When monoclinic C5H5FIN (space group P2_1/m, no. 11) (under 3 GPa pressure) is calculated with rVV10, the electron effective mass is 1.20 m_0.

We ran PET-MAD-S 1.6+D3(BJ) (machine-learned potential) on monoclinic Sb2Ga2SSe5 (space group Cm, no. 8) (ε_[001] = -1.5%, uniaxial) and found that its volume is 23.9 Å³/atom.

We ran rVV10 on CTe2 (space group Cmce) and found that its computed minimum direct energy gap is 0.568 eV.

We ran GGA-PBEsol on trigonal Cu-In compound Cu3In2 (space group P-3m1, no. 164) and found that its DOS within ~0.2 eV of E_F is 0.245 states/eV per atom.

When orthorhombic NbSi (niobium silicide) (space group Cmmm, no. 65) is calculated with MACE-MPA-0 (machine-learned potential), the enthalpy of formation is -0.32 eV/atom.

We ran MS2 on TlIF6 (space group R-3m) and found that its m_h* (harmonic average over directions) is 4.090 m_0 and its median optical transition energy is 7.739 eV.

When AgGaCl3Br (space group P1) is calculated with r2SCAN meta-GGA, the lowest zone-center optical phonon frequency (negative if imaginary) is 26.30 cm⁻¹.

We ran TASK on monoclinic Mn2TaNbO8 (manganese tantalum niobium oxide) (space group P2, no. 3) and found that its net spin moment is 0.67 μB per atom.

When rhombohedral Hf2Zr5C3N4 (space group R3m, no. 160) is calculated with PET-OMat-S (machine-learned potential), the volume is 12.4 Å³/atom.

When monoclinic C3H3BrN2O3 (space group P2_1/m, no. 11) ((100) in-plane biaxial strain of +0.5%) is calculated with rVV10, the electron effective mass is 4.06 m_0.

We ran r2SCAN meta-GGA on rhombohedral CdZn6Se7 (cadmium zinc selenide) (space group R3m, no. 160) ((0001) in-plane biaxial strain of -0.75%) and found that its electron effective mass is 0.12 m_0.

When triclinic C5H5N3O (space group P-1, no. 2) (under 8 GPa pressure) is calculated with HSE06+D3(BJ), the computed minimum direct energy gap is 3.394 eV.

When tetragonal ZrNi2As2 (zirconium nickel arsenide) (space group I4/mmm, no. 139) is calculated with DFT-LDA, the volume is 14.5 Å³/atom.

We ran OFR2 on trigonal Zr2Nb3CrN6 (zirconium niobium chromium nitride) (space group P3m1, no. 156) and found that its DOS within ~0.4 eV of E_F is 0.404 states/eV per atom, its spin polarization near E_F is -5.79 % and its largest local magnetic moment (spin contribution) is 2.283 μ_B.

When CaSbTe2F (space group P4/nmm) is calculated with rev-vdW-DF2, the mass density is 5.373 g/cc, the ⟨d_NN⟩ is 2.698 Å, the a-axis lattice constant is 4.210 Å, the cell length c is 15.20 Å and the d_avg (Te site to first-shell neighbours) is 2.983 Å.

When monoclinic Nb3VAs4Te4 (space group C2, no. 5) is calculated with HSE06 hybrid DFT, the net spin moment is 0.18 μB per atom.

We ran r2SCAN meta-GGA on LiNbO3-type TiNiO3 (remark: not the ground state) and found that its net spin moment is 0.40 μB per atom. Measurements on TiNiO3 (R-3) find a saturation moment per atom of 0.446 μB (in a saturating field, 1.5 K, pulsed-field magnetisation).

We ran r2SCAN meta-GGA on monoclinic K2PdHg2Cl8 (potassium palladium mercury chloride) (space group C2/m, no. 12) ((100) in-plane biaxial strain of +1.5%) and found that its volume is 27.6 Å³/atom.

When tetragonal Rb2Cd2SbBi (space group P4mm, no. 99) is calculated with GGA-PBEsol (remark: without LO-TO splitting), the top zone-centre optical mode is 134 cm⁻¹.

When orthorhombic Pt-Pd-Cd-In compound PtPdCdIn (space group Pmmm, no. 47) is calculated with optB86b-vdW, the DOS within ~0.2 eV of E_F is 0.399 states/eV per atom.

When Ga4NP2Sb (space group P3m1) is calculated with RPA@r2SCAN, the enthalpy of formation is -0.17 eV/atom.

We ran r2SCAN+D3(BJ) on monoclinic InGaCl6 (indium gallium chloride) (space group C2, no. 5) and found that its volume is 24.6 Å³/atom.

We ran GGA-PBEsol on rhombohedral Nb-Al compound NbAl5 (space group R32, no. 155) and found that its enthalpy of formation is -0.24 eV/atom.

When monoclinic Co-Pt-Ni compound CoPtNi4 (space group Pm, no. 6) is calculated with HSE06 hybrid DFT, the net spin moment is 0.97 μB per atom.

When face-centered cubic Co is calculated with PBEsol+DMFT, the largest lasting magnetic moment of any d shell in the paramagnetic regime is 0.733 μ_B, the largest equal-time local magnetic moment of any d shell is 1.612 μ_B and the ratio of the quasiparticle effective mass to the band mass is 2.189.

When Na2H4InO4Cl (space group P4/nmm) is calculated with GW (G0W0@r2SCAN), the computed electronic band gap is 6.25 eV.

We ran GGA-PBEsol on tetragonal Ba2Cu2PSbF2 (space group P4mm, no. 99) and found that its DOS within ~0.2 eV of E_F is 0.346 states/eV per atom.

When rhombohedral MgLa2CrO6 (magnesium lanthanum chromium oxide) (space group R-3, no. 148) ((0001) in-plane biaxial strain of +0.8%) is calculated with MACE-MPA-0 (machine-learned potential), the E_strain is 1.550 meV per atom and the mean in-plane normal stress in the tension-positive convention is 2.536 GPa.

We ran HISS on tetragonal Ca-Nb-In compound CaNb2In4 (space group I4/mmm, no. 139) (remark: without LO-TO splitting) and found that its top zone-centre optical mode is 221 cm⁻¹.

We ran DFT-LDA on Hf2IrRhPd2Ga2 (space group P-4m2) and found that its reflectivity R(λ = 589 nm) is 41.01 %, its n(589 nm) is 3.160, its extinction coefficient κ (λ = 589 nm) is 2.030, its n(193 nm) is 1.667 and its extinction coefficient κ (λ = 193 nm) is 2.359.

When hexagonal LuCuO2 (lutetium copper oxide) (space group P6_3/mmc, no. 194) is calculated with MACE-MPA-0 (machine-learned potential), the G_VRH is 41.82 GPa, the Hill-averaged Young's modulus is 113.0 GPa, the elastic stiffness coefficient c11 is 197.8 GPa, the elastic stiffness coefficient c12 is 69.49 GPa, the elastic stiffness coefficient c13 is 86.58 GPa and the elastic stiffness coefficient c33 is 281.2 GPa.

We ran PET-OMat-S+D3(BJ) (machine-learned potential) on rhombohedral Nb-Os-Sn compound Nb2Os3Sn2 (space group R3m, no. 160) and found that its volume is 17.7 Å³/atom.